compound, symmetry, case, experiment, functional, remark, result
V6FeNi, Pm-3, -, -, DFT-r2SCAN, "doubtful: the average over energy may be far from the value at the Fermi level itself, and can even change the other way", density of states within about 0.2 eV of the Fermi energy 0.748 states/eV per atom
α-PbO, -, -, "volume 19.64 Å³/atom (2 K, diffraction)", r²SCAN+rVV10, -, atomic volume 19.9 Å³/atom
ordered Hf0.5Ti0.5NbO4, Cmm2, (010) plane strained biaxially by +4.5%, -, LAK, -, total magnetic moment per atom 0.17 μ_B/atom
RuNiAl2, P4/mmm, -1.6% biaxial strain in the (001) plane, -, MACE-MPA-0 (machine-learned potential), without LO-TO splitting, highest Γ-point phonon frequency 374 1/cm
Ga1 N7 Sc6, Immm, (100) plane strained biaxially by -1%, -, DFT-PBE, -, theoretical band gap 0.17 eV
MgSe2, P63/mmc, -, -, rSCAN, -, atomic volume 24.7 Å³/atom
Ge1 S1 Se1, P3m1, -, -, DFT (LDA), without LO-TO splitting, highest Γ-point phonon frequency 354 1/cm
Sr2ZrSnO6, I4/m, on the lattice of Ba2ZrSnO6, -, DFT-r2SCAN, -, theoretical band gap 4.30 eV
Sc2Ge2Se5, P-3m1, -, -, DFT (LDA), -, directional harmonic mean hole mass ⟨1/m_h*⟩⁻¹ 0.660 m₀
ZnCdSSe, Pm, -, -, DFT-r2SCAN, -, directional harmonic mean hole mass ⟨1/m_h*⟩⁻¹ 0.322 m₀
AlB2-type ScB2, P6/mmm, -, volume 10.08 Å³/atom (diffraction), SevenNet-l3i5 (machine-learned potential), -, atomic volume 10.1 Å³/atom
ordered Mg0.75Zn0.25O, P4/mmm, -, -, DFT-r2SCAN, -, E − E(Pm-3m) 1.65 meV atom⁻¹
Nb1 O1 Te1, Cmmm, -, -, DFT-HSE06, -, theoretical band gap 0.00 eV
PbFCl-type SrFBr, -, -, -, DFT-PBE, -, ε(0) 10.1
B2 Co1 Fe1, Cc, -, -, MACE-MPA-0 (machine-learned potential), -, atomic volume 7.7 Å³/atom
Ga3 Ge2 Ni5, Cmcm, -, -, DFT-PBE, -, ΔE_f -0.36 eV/atom
L12 YAl3, Pm-3m, -, -, DFT-PBEsol, -, density of states within about 0.2 eV of the Fermi energy 0.317 states/eV per atom; Voigt–Reuss–Hill shear modulus 65.51 GPa; isotropic Young's modulus in the Voigt–Reuss–Hill (VRH) scheme 155.0 GPa; second-order elastic constant C11 165.1 GPa; second-order elastic constant C12 39.74 GPa; second-order elastic constant C44 67.49 GPa
B1 Ga1 Sb2, R3m, -, -, PET-MAD-S 1.6 (machine-learned potential), -, ΔE_f 0.20 eV/atom
3C-GeC, -, -, -, SevenNet-0 (machine-learned potential), -, atomic volume 12.2 Å³/atom
Li2 O3 Si1, Cmc2_1, (100) plane strained biaxially by -0.8%, "unstrained Li2 O3 Si1 (Cmc21): refractive index 1.584 (at 589 nm, least principal value)", DFT (LDA), -, lowest optical-branch frequency at the BZ center (negative for an imaginary mode) 209.6 1/cm; average high-frequency dielectric constant 2.749; long-wavelength index of refraction (isotropic average) 1.658
Al1 Se4 Ta4 Te4, F-43m, -, -, DFT-r2SCAN, -, atomic volume 25.4 Å³/atom
Pr2MgSnO6, P4/mmm, -, -, DFT-PBEsol, -, atomic volume 12.4 Å³/atom
cubic perovskite CsPbF3, -, -, volume 21.77 Å³/atom (diffraction), DFT-PBEsol, -, atomic volume 22.2 Å³/atom
N3 Nb2 Ta1, P-6m2, (0001) plane strained biaxially by -1.5%, -, DFT-r2SCAN, -, lattice parameter a 2.904 angstrom; lattice parameter c 8.692 angstrom; mass density 10.69 g/cm^3; mean nearest-neighbor separation 2.213 angstrom; shortest N–neighbor distance in the first coordination shell 2.211 angstrom; longest center-to-vertex distance in the N coordination polyhedron 2.222 angstrom
Cr1 N3 Sr3, P6_3/m, 10 GPa, -, PW91, -, density of states within about 0.4 eV of the Fermi energy 0.316 states/eV per atom
HfSn3S8, R-3m, -, -, MACE-MPA-0 (machine-learned potential), without LO-TO splitting, highest Γ-point phonon frequency 324 1/cm
Al1 B1 N2, P3m1, 4.5 GPa, -, r²SCAN+D4, doubtful, density of states within about 0.4 eV of the Fermi energy 0.246 states/eV per atom
Ga1 P1, F-43m, in the unit cell of InP, "unstrained Ga1 P1 (zincblende, F-43m): smallest direct gap 2.78 eV (300 K)", PBE+D3(BJ), doubtful: the gap is so narrow that the bands may be crossed or inverted, theoretical minimum direct band gap 0.093 eV
Cr1 N6 Ta3 Zr2, P3m1, in the unit cell of Ta3Mo2CrN6, -, DFT-PBE, -, density of states within about 0.4 eV of the Fermi energy 0.412 states/eV per atom
Bi1 La1 O6 V1, P-31c, -, -, PBE+U, -, lattice parameter a 5.473 angstrom; lattice parameter c 10.22 angstrom
PtNi3Al4, R3, -, -, DFT-PBEsol, -, ΔE_f -0.75 eV/atom
N2 V1 W1, Pmma, -, -, PET-OMat-S (machine-learned potential), -, atomic volume 9.5 Å³/atom